Compound	Space group	System	Method	Remark	Result	measured
ReMo2WS8	P3m1	-	PBE+D3(BJ)	-	ΔHf -0.85 eV per atom	-
TiSi2C3	P3m1	-	rev-vdW-DF2	-	density of states N(E) averaged over approximately EF ± 0.2 eV 0.338 states/eV per atom	-
ordered Ge1.5Si1.5N4	Cc	-	GGA-PBEsol	-	unit-cell parameter a 8.013 Å; cell length b 13.87 Å; c 5.777 Å; density 4.285 g/cm3; ⟨dNN⟩ 1.759 Å; β (conventional cell) 90.62 °	-
In2CO	R-3m	-	GGA-PBE	-	density of states N(E) averaged over approximately EF ± 0.2 eV 0.202 states/eV per atom; average Fermi velocity 4.961 10⁵ m/s	-
ordered Sc0.5Al0.5N	P4/mmm	-	GGA-PBEsol	without LO-TO splitting	highest optical phonon frequency at Γ 633 cm⁻¹	-
ordered Zr0.5Ti0.5Cu	Cm	+1% uniaxial strain along [001]	GGA-PBEsol	-	calculated Eg 0.00 eV	-
PbTiSrBaO6	Pmm2	+2.4% biaxial strain in the (001) plane	r²SCAN	-	strain energy 13.33 meV/atom; ⟨σ∥⟩ (tension positive) 6.138 GPa	-
CdS	P63mc	-	PET-MAD-S 1.6+D3(BJ) (machine-learned potential)	-	average volume per atom 25.0 Å³ per atom	CdS (F-43m): volume = 24.81 Å³/atom (diffraction)